Calculated properties

Formula; Symmetry; Case; Method; Remark; Theoretical bandgap energy [eV]; measured
monoclinic Sn₅MgO₆; Cm, no. 8; 9 GPa; PBEsol; -; 0.00; -
YNi2B2C; I4/mmm; -2% uniaxial strain along [001]; PBE; -; 0.00; unstrained YNi2B2C (I4/mmm): band gap 0 eV (a metal, no gap)
monoclinic Sn₅Si₇; Cm, no. 8; +1% isotropic strain within the (001) plane; r2SCAN+SOC; -; 0.00; -
cubic ordered Al₀.₇₅Ga₀.₂₅N; Pm-3m, no. 221; 16 GPa; GW (G0W0@PBE); -; 3.89; Al0.75Ga0.25N (alloy, P63mc): band gap 5.2 eV (film, doped, 295 K, photoluminescence)
orthorhombic PdPtGe₂; Pmc2₁, no. 26; -; revTPSS; -; 0.00; -
hexagonal nickel monoselenide; P6₃/mmc, no. 194; -; PW91; -; 0.00; -
defect chalcopyrite cadmium aluminum sulfide; I-4, no. 82; -; WC; -; 2.80; band gap 4.2 eV (tetragonal, approximate)
4H-elemental silicon; -; -; HSE06; -; 1.48; Si (Fd-3m): band gap 1.11 eV (300 K)
cubic AgW; Pm-3m, no. 221; 2 GPa; LDA; -; 0.00; -
Ti2NbN3; Immm; +2% biaxial strain in the (100) plane; PW91; -; 0.00; -
Au2WS4; P-42m; +1.5% uniaxial strain along [110]; GW (G0W0@PBEsol); -; 1.31; -
trigonal ZnMg₂O₃; P-3m1, no. 164; -1.5% strain along the [0001] axis, no transverse cell relaxation; GW (G0W0@PBE); -; 5.22; -
monoclinic Sn₃HfS₇Se; Pm, no. 6; under uniaxial strain of +2% in the [100] direction; LDA; -; 0.00; -
C15 Fe₂Y; Fd-3m, no. 227; under biaxial strain of -4.5% in the (111) plane, other dimensions fixed; PBE; -; 0.00; -
ordered Hf₀.₅Ti₀.₅SSe; -; freestanding sheet; HSE03; -; 0.72; -
monoclinic ordered Hf₀.₇₅Zr₀.₂₅S₂; C2/m, no. 12; +1.6% strain along the [001] axis, no transverse cell relaxation; PBE+D3(BJ); -; 0.79; -
lonsdaleite (C); P63/mmc; +2% biaxial strain in the (0001) plane, other dimensions held; GW (G0W0@PBE); -; 4.64; unstrained C (phase not stated): band gap 5.5 eV (293 K, insulating carbon)
monoclinic Mo₂TiWTe₈; Cm, no. 8; -; rev-vdW-DF2; -; 0.00; -
monoclinic Sc₅InN₆; Cm, no. 8; -; rSCAN; -; 1.50; -
tetragonal ordered SrZr₀.₅Ti₀.₅O₃; P4/mmm, no. 123; -; HSE06; -; 3.92; -
orthorhombic Ti₂SnBa₃O₉; Amm2, no. 38; -; PBEsol; -; 2.29; -
LuGaO3; C2/m; -; HSE06@PBE; -; 4.77; -
In4Se3S; P3m1; -; GW (G0W0@PBEsol); -; 0.88; -
alpha-sodium aluminum dioxide; R-3m, no. 166; +2.4% isotropic strain within the (0001) plane; HSE06@PBE; -; 5.99; -
cuprite (red copper oxide); -; under uniaxial strain of +1.5% in the [111] direction; HSEsol; -; 2.02; unstrained Cu2O (Pn-3m): band gap 2.17 eV
monoclinic GeSi₂O₆; C2, no. 5; under biaxial strain of +1% in the (001) plane, other dimensions fixed; HSE06; -; 6.75; -
tetragonal PNbS₄; I-4, no. 82; under biaxial strain of +2% in the (001) plane, other dimensions fixed; PBE; -; 0.00; -
orthorhombic CuGeAlAs₂; Pmmm, no. 47; -; PBE; -; 0.00; -
orthorhombic silicon(IV) oxide (SiO₂); Pna2₁, no. 33; +3% isotropic strain within the (001) plane; HSE06@PBE; -; 7.21; unstrained SiO2 (phase not stated): band gap 9.0 eV (300 K)
orthorhombic Al₆GaPAs₆; Imm2, no. 44; -; PBE; -; 1.41; -
WMoTe4; -; sheet, +3% uniaxial strain along a shortest lattice vector; PBE; doubtful: the k-points may have missed a band edge, or a crossing of bands; 0.97; -
tetragonal TlNi₂Se₂; I4/mmm, no. 139; -; PBEsol; -; 0.00; band gap 0 eV (a metal, no gap)